With DFT-r2SCAN, we obtain for WSnCu6S8 (P-4m2) a B_0 of 82 GPa. Calculations on Cu3Si4O12H2 (P-1) (scheme: MBD-FI, parts: layers) with HSE06+TS (on r²SCAN+U+rVV10's structures) yield an exfoliation energy per unit area (HSE06+TS-vdW) of 19.8 meV Å⁻². With DFT-r2SCAN, we obtain for Ru3Ti (Pm-3m) an enthalpy of formation of -0.20 eV atom⁻¹. With DFT-r2SCAN, we obtain for the (010) surface of GaIr4Fe2Li (Pmm2) a workfunction of 3.49 eV. Calculations on TaTi4C3N2 (I4/mmm) with DFT-r2SCAN yield a rigidity modulus of 216 GPa and a modulus of elasticity of 520 GPa. Calculations on monoclinic Cu2SiS3 (Cc) with r²SCAN+rVV10 yield an atomic volume of 17.2 Å³ per atom. Calculations on NbCuO4 (P2/c) with DFT-r2SCAN yield a calculated density of 5.62 g/cm3, an energy above the lowest-energy combination of other phases of 109 meV per atom and a cohesion energy of 5.45 eV atom⁻¹. With DFT-r2SCAN, we obtain for CoTe (P-3m1) an enthalpy of formation of 0.02 eV atom⁻¹. Measurements on CoTe (P63/mmc) find a formation enthalpy of -39 kJ/mol (298 K). With DFT-HSE06, we obtain for Ru2TaIn (Fm-3m) a computed band gap of 0.41 eV. Calculations on NbSmO4 (C2/c) with DFT-HSE06 (remark: 4f levels left out) yield a computed band gap of 5.25 eV. In the lab, NbSmO4 (C2/c) shows a band gap of 4.95 eV (monoclinic fergusonite, powder, UV-vis diffuse reflectance). With DFT-r2SCAN, we obtain for the (001) surface of Ca5Si3 (I4/mcm) a γ_surf of 0.92 J/m2. With the study of adsorption in BEEF-vdW (on RPBE's structures), we obtain for the (11-21) surface of CuAu6Al2 (P-62m) (slab: large) a BEEF-vdW error estimate for E_ads(H) of 0.26 eV, a BEEF-vdW uncertainty in the adsorption energy of CO of 0.40 eV and a standard deviation of E_ads(H) − E_ads(CO) over the BEEF-vdW ensemble of 0.18 eV. Calculations on the (100) surface of SnGe7 (P-43m) with r²SCAN+rVV10 yield a γ_surf of 1.13 J/m2. With r²SCAN+rVV10, we obtain for Hf6In14Sc15CsSe42 (R-3) a calculated density of 5.26 g/cm3, an energy above the lowest-energy combination of other phases of 43 meV per atom and a cohesion energy of 4.68 eV atom⁻¹. Calculations on Sc2Fe3Co (P4332) with DFT-r2SCAN yield an average energy of a set of vacancies of 2.97 eV. With the study of adsorption in HSE06+D4 (starting from r²SCAN+rVV10's structures), we obtain for the (011) surface of PaLi2Br6 (Pnnm) (slab: large) a CO adsorption energy (HSE06+D4) of -0.32 eV. With DFT-r2SCAN, we obtain for Ti5KAs6 (R-3m) an enthalpy of formation of -0.94 eV atom⁻¹. Calculations on Yb6Nb13C18 (R-3) with DFT-r2SCAN yield a net magnetization of 0.00 μ_B/atom. Calculations on InCo2Th2 (P4/mbm) with DFT-r2SCAN yield a rigidity modulus of 32 GPa and a modulus of elasticity of 83 GPa. Calculations on Cs4ZnSe3 (Pnma) with r²SCAN+rVV10 yield an enthalpy of formation of -1.26 eV atom⁻¹. Calculations on the (111) surface of Os2CeB2 (Fddd) with RPBE (remark: on (111), nearest to B and Os) yield a final-state energy E_FS for N2 dissociation (adjacent fragments, RPBE) of -1.09 eV. Calculations on Mg2SnGeP4 (Pc) with DFT-HSE06 yield a computed lowest direct bandgap of 2.40 eV and a computed band gap with SOC of 2.14 eV. With r²SCANh, we obtain for Hf11PdN16 (P2) a computed band gap of 0.77 eV. With DFT-HSE06, we obtain for InBe2LiTe4 (I-4) a computed band gap of 2.02 eV.